Simulation summary

When monoclinic hexavanadium tridecaoxide [C2/m] is calculated with LDA, the rigidity modulus μ of the isotropic aggregate is 78.1 GPa, the isotropic modulus of elasticity E is 208 GPa, the isotropic Poisson's ratio is 0.332, the C11 is 320 GPa, the C12 is 196 GPa and the C13 is 99.5 GPa.

We ran LAK on hexagonal close-packed thallium and found that its rigidity modulus μ of the isotropic aggregate is 4.81 GPa, its isotropic modulus of elasticity E is 13.3 GPa, its isotropic Poisson's ratio is 0.388, its C11 is 24.8 GPa, its C12 is 18.6 GPa and its C13 is 14.9 GPa. In the lab, Tl (P63/mmc) shows a shear modulus of 2.66 GPa, a Young's modulus of 8.27 GPa, a Poisson's ratio of 0.45 (polycrystal, 295 K), a C11 of 40.8 GPa (single crystal, 300 K, ultrasonic pulse-echo), a C12 of 36.6 GPa (α-Tl, hcp) and a C13 of 29 GPa (single crystal, 300 K, ultrasonic pulse-echo).

We ran vdW-DF-cx on AlB2-type chromium diboride and found that its rigidity modulus μ of the isotropic aggregate is 194 GPa, its isotropic modulus of elasticity E is 468 GPa, its isotropic Poisson's ratio is 0.206, its C11 is 617 GPa, its C12 is 144 GPa and its C13 is 115 GPa. In the lab, it shows a shear modulus of 175 GPa (single crystal, 300 K, rectangular parallelepiped resonance), a Young's modulus of 540 GPa, a Poisson's ratio of 0.206 (single crystal, 300 K, rectangular parallelepiped resonance), a C11 of 583.7 GPa (single crystal, 300 K, rectangular parallelepiped resonance), a C12 of 117.3 GPa (single crystal, 300 K, rectangular parallelepiped resonance) and a C13 of 119.7 GPa (single crystal, 300 K, rectangular parallelepiped resonance).

We ran HSE06+D3 on alpha-bismuth and found that its rigidity modulus μ of the isotropic aggregate is 25.6 GPa, its isotropic modulus of elasticity E is 64.9 GPa, its isotropic Poisson's ratio is 0.266, its C11 is 98.2 GPa, its C12 is 27.1 GPa and its C13 is 31.7 GPa. Experimentally, Bi (R-3m) has a shear modulus of 12 GPa, a Young's modulus of 31.7 GPa (in tension), a Poisson's ratio of 0.33 (isotropic), a C11 of 63.39 GPa (290 K, ultrasonic pulse echo overlap), a C12 of 24.5 GPa (α-As type) and a C13 of 24.7 GPa (single crystal, ultrasonic pulse echo).

We ran GGA-PBEsol on rutile ZnF2 [P42/mnm] and found that its rigidity modulus μ of the isotropic aggregate is 35.7 GPa, its isotropic modulus of elasticity E is 96.6 GPa, its isotropic Poisson's ratio is 0.354, its C11 is 125 GPa, its C12 is 95.9 GPa and its C13 is 93.7 GPa. Experiment gives ZnF2 (P42/mnm) a shear modulus of 39.4 GPa, a Poisson's ratio of 0.334 (rutile, 296 K, Hill average from single-crystal elastic constants, ultrasonic pulse), a C11 of 125.5 GPa, a C12 of 91.8 GPa and a C13 of 83 GPa.

We ran PBE+D3 on rhombohedral praseodymium aluminate and found that its rigidity modulus μ of the isotropic aggregate is 117 GPa, its isotropic modulus of elasticity E is 292 GPa, its isotropic Poisson's ratio is 0.248, its C11 is 349 GPa, its C12 is 130 GPa and its C13 is 93.5 GPa.

When rock-salt tin telluride is calculated with LAK, the rigidity modulus μ of the isotropic aggregate is 26.0 GPa, the isotropic modulus of elasticity E is 62.6 GPa, the isotropic Poisson's ratio is 0.204, the C11 is 96.5 GPa, the C12 is 4.7 GPa and the C13 is 4.7 GPa. As measured, SnTe (Fm-3m) has a shear modulus of 19.7 GPa (ultrasonic pulse echo), a Young's modulus of 51.2 GPa (ultrasonic pulse echo), a Poisson's ratio of 0.267 (isotropic average of measured elastic constants), a C11 of 109.3 GPa (cubic, 293 K) and a C12 of 2.1 GPa (cubic, 293 K).

When rhodochrosite (MnCO3) [R-3c] is calculated with r2SCAN+D4, the rigidity modulus μ of the isotropic aggregate is 47.8 GPa, the isotropic modulus of elasticity E is 126 GPa, the isotropic Poisson's ratio is 0.314, the C11 is 220 GPa, the C12 is 93.7 GPa and the C13 is 75.8 GPa. Experimentally, it has a C11 of 224 GPa (Brillouin scattering), a C12 of 93 GPa (Brillouin scattering) and a C13 of 76 GPa (Brillouin scattering).

When PrRu4P12 [Im-3] is calculated with LDA, the rigidity modulus μ of the isotropic aggregate is 109 GPa, the isotropic modulus of elasticity E is 274 GPa, the isotropic Poisson's ratio is 0.255, the C11 is 330 GPa, the C12 is 114 GPa and the C13 is 114 GPa.

When cubic calcium fluoride is calculated with BEEF-vdW, the rigidity modulus μ of the isotropic aggregate is 35.6 GPa, the isotropic modulus of elasticity E is 91.1 GPa, the isotropic Poisson's ratio is 0.281, the C11 is 145 GPa, the C12 is 31.6 GPa and the C13 is 31.6 GPa. Measurements on it find a shear modulus of 42.7 GPa (298 K, ultrasonic pulse superposition), a Young's modulus of 110 GPa, a Poisson's ratio of 0.29 (fluorite, isotropic polycrystal average), a C11 of 165.8 GPa (single crystal, 273.1 K) and a C12 of 43.98 GPa (single crystal, 298 K).

When orthorhombic BeSiN2 [Pna21] is calculated with r2SCAN+D4, the rigidity modulus μ of the isotropic aggregate is 191 GPa, the isotropic modulus of elasticity E is 452 GPa, the isotropic Poisson's ratio is 0.186, the C11 is 535 GPa, the C12 is 127 GPa and the C13 is 80.2 GPa.

When antifluorite beryllium carbide is calculated with vdW-DF-cx, the rigidity modulus μ of the isotropic aggregate is 231 GPa, the isotropic modulus of elasticity E is 499 GPa, the isotropic Poisson's ratio is 0.0792, the C11 is 567 GPa, the C12 is 12.7 GPa and the C13 is 12.7 GPa. When it is measured, the Young's modulus is 313.81 GPa (293 K) and the Poisson's ratio is 0.1 (ceramic, 298 K, hot pressed, 92% dense, 90-96% pure).

We ran LAK on hcp yttrium [P6_3/mmc] and found that its rigidity modulus μ of the isotropic aggregate is 29.3 GPa, its isotropic modulus of elasticity E is 71.6 GPa, its isotropic Poisson's ratio is 0.222, its C11 is 83.2 GPa, its C12 is 30.6 GPa and its C13 is 15.5 GPa. Experimentally, it has a shear modulus of 25.5 GPa (α), a Young's modulus of 66.3 GPa (hcp, production-grade metal), a Poisson's ratio of 0.265 (hcp), a C11 of 78 GPa, a C12 of 29.3 GPa (hexagonal, single crystal, 75 K) and a C13 of 20 GPa (α, single crystal).

We ran optB88-vdW on gray arsenic and found that its rigidity modulus μ of the isotropic aggregate is 24.7 GPa, its isotropic modulus of elasticity E is 61.4 GPa, its isotropic Poisson's ratio is 0.243, its C11 is 120 GPa, its C12 is 42.1 GPa and its C13 is 28.9 GPa. When it is measured, the Young's modulus is 39 GPa, the C11 is 130.2 GPa (single crystal, ultrasonic pulse echo), the C12 is 30.3 GPa (single crystal, ultrasonic pulse echo) and the C13 is 62.3 GPa (295 K, quoted from Pace et al.).

When cubic zirconium tungstate [P2_13] is calculated with r2SCAN+D4, the rigidity modulus μ of the isotropic aggregate is 31.9 GPa, the isotropic modulus of elasticity E is 86.4 GPa, the isotropic Poisson's ratio is 0.356, the C11 is 155 GPa, the C12 is 72.1 GPa and the C13 is 72.1 GPa. Experiment gives ZrW2O8 (P213) a C11 of 127.6 GPa (alpha, cubic, single crystal, 300 K, pulse-echo ultrasound) and a C12 of 75.5 GPa (0 K, resonant ultrasound).

When geversite (platinum diantimonide) is calculated with PBE0, the rigidity modulus μ of the isotropic aggregate is 81.3 GPa, the isotropic modulus of elasticity E is 201 GPa, the isotropic Poisson's ratio is 0.237, the C11 is 271 GPa, the C12 is 55.3 GPa and the C13 is 55.3 GPa. Measurements on it find a C11 of 260 GPa (pyrite, single crystal, 298 K, ultrasonic pulse-echo) and a C12 of 68 GPa (pyrite, single crystal, 298 K, ultrasonic pulse-echo).

When orthorhombic osmium diboride is calculated with LAK, the rigidity modulus μ of the isotropic aggregate is 183 GPa, the isotropic modulus of elasticity E is 460 GPa, the isotropic Poisson's ratio is 0.254, the C11 is 558 GPa, the C12 is 167 GPa and the C13 is 119 GPa. Experimentally, it has a Young's modulus of 410 GPa (polycrystal, nanoindentation).

We ran revPBE+D3 on cubic rubidium calcium fluoride [Pm-3m] and found that its rigidity modulus μ of the isotropic aggregate is 26.3 GPa, its isotropic modulus of elasticity E is 66.2 GPa, its isotropic Poisson's ratio is 0.257, its C11 is 98.0 GPa, its C12 is 19.3 GPa and its C13 is 19.3 GPa. Experimentally, it has a shear modulus of 27.28 GPa (perovskite, 298 K, Hill average of measured single-crystal constants, ultrasonic pulse) and a Poisson's ratio of 0.27 (cubic perovskite, 298 K, Hill average of measured single-crystal elastic constants, ultrasonic pulse).

When Cs2AgBiCl6 double perovskite [Fm-3m] is calculated with revPBE, the rigidity modulus μ of the isotropic aggregate is 4.26 GPa, the isotropic modulus of elasticity E is 11.8 GPa, the isotropic Poisson's ratio is 0.384, the C11 is 19.5 GPa, the C12 is 15.6 GPa and the C13 is 15.6 GPa. When it is measured, the C11 is 42.8 GPa (single crystal, 293 K, Brillouin light scattering) and the C12 is 21.2 GPa (single crystal, 293 K, Brillouin light scattering).

We ran revPBE+D3 on beta-dimolybdenum nitride and found that its rigidity modulus μ of the isotropic aggregate is 105 GPa, its isotropic modulus of elasticity E is 285 GPa, its isotropic Poisson's ratio is 0.354, its C11 is 615 GPa, its C12 is 157 GPa and its C13 is 240 GPa. Experiment gives Mo2N (fcc, Fm-3m) a Young's modulus of 401 GPa (film, nanoindentation).

We ran BEEF-vdW on hcp magnesium [P6_3/mmc] and found that its rigidity modulus μ of the isotropic aggregate is 18.2 GPa, its isotropic modulus of elasticity E is 46.6 GPa, its isotropic Poisson's ratio is 0.280, its C11 is 61.0 GPa, its C12 is 25.2 GPa and its C13 is 21.0 GPa. As measured, it has a shear modulus of 17 GPa (approximate engineering value), a Young's modulus of 45 GPa (hexagonal), a Poisson's ratio of 0.291 (A3, 298 K), a C11 of 60 GPa (hcp, single crystal), a C12 of 26.2 GPa (hexagonal, single crystal, 293 K, ultrasonic) and a C13 of 21.7 GPa (experimental value quoted from the AIP Handbook).

We ran HSE06+D3 on α-Al2O3 [R-3c] and found that its rigidity modulus μ of the isotropic aggregate is 172 GPa, its isotropic modulus of elasticity E is 426 GPa, its isotropic Poisson's ratio is 0.235, its C11 is 519 GPa, its C12 is 171 GPa and its C13 is 129 GPa. Experimentally, Al2O3 (R-3c) has a shear modulus of 152 GPa (α, 99.5% purity commercial ceramic), a Young's modulus of 380 GPa (α), a Poisson's ratio of 0.23 (ceramic, sintered), a C11 of 494 GPa (sapphire, single crystal), a C12 of 165.4 GPa (corundum, single crystal, 298 K) and a C13 of 112 GPa (sapphire, single crystal).

We ran GGA-PBE on geikielite (magnesium titanate) [R-3] and found that its rigidity modulus μ of the isotropic aggregate is 83.8 GPa, its isotropic modulus of elasticity E is 214 GPa, its isotropic Poisson's ratio is 0.277, its C11 is 311 GPa, its C12 is 131 GPa and its C13 is 80.2 GPa.

When BiCuOSe [P4/nmm] is calculated with r²SCAN, the rigidity modulus μ of the isotropic aggregate is 32.8 GPa, the isotropic modulus of elasticity E is 87.3 GPa, the isotropic Poisson's ratio is 0.332, the C13 is 61.6 GPa, the C33 is 107 GPa and the C44 is 25.1 GPa. In the lab, it shows a Young's modulus of 78.8 GPa (powder, 300 K) and a Poisson's ratio of 0.25.